MGGAC gives MnC2N2S2 (C2/m) (spins parallel) a net magnetic moment μ of 0.7 μ_B/atom.

r2SCAN+D3(BJ)-ATM gives C7H3ClN2O2 (P-1, #2) (under an applied pressure of 3 GPa) (remark: doubtful) a hole effective mass (harmonic mean over directions) of 2.847 m_e.

HSE06 gives K2ScInO4 (P-6m2, #187) a mean atomic volume of 14 Å³ per atom.

r²SCAN predicts that ordered Nb3Al0.5Ga0.5 (Pm-3, #200) has a formation energy per atom of -0.2 eV/atom.

mBEEF gives C6H2Br4 (P21/c) a calculated E_gap of 3.9 eV.

LDA predicts that ordered Mg0.5Zn0.5Se (P4/mmm, #123) has a DOS within ~0.2 eV of EF of 0.307 states/eV per atom and an avg. Fermi velocity vF of 3.165 10⁵ m/s.

AM05 predicts that V2PdCu (P4/mmm) (+3% shear strain between [001] and [110]) has a DOS within ~0.2 eV of EF of 0.988 states/eV per atom, an avg. Fermi velocity vF of 3.116 10⁵ m/s, a strain energy per atom of 4.539 meV per atom and a shear stress σs of 3.747 GPa.

BEEF-vdW gives LiBa2O6I (Fm-3m, #225) a modulus of rigidity (Hill average) of 41.61 GPa, a Young's modulus E in the Hill approximation of 105.7 GPa, an elastic stiffness coefficient c11 of 105.6 GPa, an elastic stiffness coefficient c12 of 61.93 GPa and an elastic stiffness coefficient c44 of 64.00 GPa.

HSE06 predicts that C2H8N6NiS2 (P21/c, #14) (under an applied pressure of 2 GPa) has a calculated minimum direct band gap of 3.285 eV.

GW (G₀W₀@PBE) gives S (P3221, #154) (under an applied pressure of 1 GPa) a calculated minimum direct band gap of 3.481 eV.

PET-OMat-S (machine-learned potential) predicts that VZr2NbO8 (Cmm2, #35) has a wavenumber of the lowest-lying optical phonon at the Brillouin zone centre (negative if imaginary) of 51.33 cm-1.

r²SCAN predicts that GeSiCSn (I212121) (-1% uniaxial strain along [010]) has a mean atomic volume of 18 Å³ per atom.

LDA predicts that Ni3Te4 (C2/m, #12) has a formation energy per atom of -0.1 eV/atom.

r²SCAN gives In2Ga5As7 (R3m, #160) a mean atomic volume of 24 Å³ per atom.

HSE06 gives Sc4ZrZn5 (P4/mmm) a formation energy per atom of -0.4 eV/atom.

r²SCAN predicts that Ta2WSi2C5 (P3m1, #156) (remark: doubtful: it includes the strain energy of another functional's geometry) has a formation energy per atom of 0.1 eV/atom.

MACE-MPA-0 (machine-learned potential) predicts that RhAgPtAl5 (P3m1, #156) has a wavenumber of the lowest-lying optical phonon at the Brillouin zone centre (negative if imaginary) of 27.90 cm-1.

As measured, unstrained YVO4 (zircon, I41/amd) has a band gap of 3.8 eV (single crystal, optical absorption and reflectance). HSE06 predicts that scheelite-type YVO4 (I41/a, #88) (ε_[001] = -3%, uniaxial) has a calculated minimum direct band gap of 4.467 eV, a strain energy per atom of 6.035 meV per atom and a uniaxial normal stress (compression negative) of -5.417 GPa.

Measurements on U2PN2 (P-3m1) find an ordered moment of 1.7 μB (for U, at 4 K, by neutron diffraction). PBEsol predicts that U2PN2 (I4/mmm) (remark: doubtful: differences from other cells or methods may come from unequal k-meshes, smearings or other settings) has a maximum atom-resolved spin moment of 1.062 μ_B.

LDA gives TlSe-type InGaSe2 (I4/mcm) (started as P4/ncc) a DOS within ~0.4 eV of EF of 0.152 states/eV per atom.

PBEsol gives BeZnSeTe (Pmm2, #25) a mean atomic volume of 22 Å³ per atom.

MS1 predicts that C7H6ClN3O4S2 (P1) has a calculated minimum direct band gap of 3.872 eV.

rev-vdW-DF2 gives AgSe2O5 (C2/c, #15) (-1.5% biaxial strain parallel to (001)) a strain energy per atom of 1.635 meV per atom and an average in-plane normal stress (+ tensile, − compressive) of -0.956 GPa.

SevenNet-l3i5 (machine-learned potential) gives SrMg5 (P6/mmm, #191) a wavenumber of the lowest-lying optical phonon at the Brillouin zone centre (negative if imaginary) of 67.47 cm-1.

PBEsol predicts that ordered Cd0.6Zn0.4Se (I-4m2, #119) has a mean atomic volume of 26 Å³ per atom.

PBEsol gives ordered GaP0.75As0.25 (R3m, #160) a wavenumber of the lowest-lying optical phonon at the Brillouin zone centre (negative if imaginary) of 55.99 cm-1.

r²SCAN predicts that Pb2GeBeTe4 (Cmmm, #65) (remark: doubtful: the gap is so narrow that the bands may be crossed or inverted) has a calculated minimum direct band gap of 0.479 eV.

In the lab, Li (Im-3m) shows a Poisson's ratio of 0.346 (Voigt-Reuss-Hill average of measured elastic constants). In the lab, Li (phase not stated) shows a longitudinal speed of sound of 6.03 km/s (83 K), a transverse speed of sound of 2820 m/s (83 K) and a Debye temperature of 344 K (low temperature limit). r²SCAN gives Li (I4/mmm, #139) an elastic stiffness coefficient c33 of 13.82 GPa, an elastic stiffness coefficient c44 of 11.79 GPa, a νH of 0.348, a longitudinal acoustic velocity (polycrystalline average) of 5.867 km s⁻¹, a vt (polycrystal) of 2.830 km s⁻¹ and a Debye temperature derived from elastic moduli of 343.5 K.

MACE-MPA-0 (machine-learned potential) gives BeMnO2 (I-42d, #122) (with the lattice vectors of BeMgO2) a B0 of 173 GPa.

r²SCAN gives AgCuZnSiSe4 (I-4, #82) an absorption edge at α = 10 μm⁻¹ of 2.110 eV, a R(589 nm) of 26.73 %, an index of refraction at 589 nm of 3.062, an extinction coefficient k at 589 nm of 0.465, an index of refraction at 193 nm of 2.289 and an extinction coefficient k at 193 nm of 1.749.

PET-OMat-S (machine-learned potential) predicts that ScRh2CoB (P4/mmm, #123) has a modulus of rigidity (Hill average) of 97.58 GPa, a Young's modulus E in the Hill approximation of 248.2 GPa, an elastic stiffness coefficient c11 of 382.1 GPa, an elastic stiffness coefficient c12 of 95.14 GPa, an elastic stiffness coefficient c13 of 89.47 GPa and an elastic stiffness coefficient c33 of 322.8 GPa.

As measured, unstrained SiO2 (P42/mnm) has an optical gap of 8.75 eV (single crystal, 290 K, optical absorption threshold). HSE06 predicts that SiO2 (I41/amd, #141) (ε_[100] = +0.5%, uniaxial) has a calculated minimum direct band gap of 7.466 eV.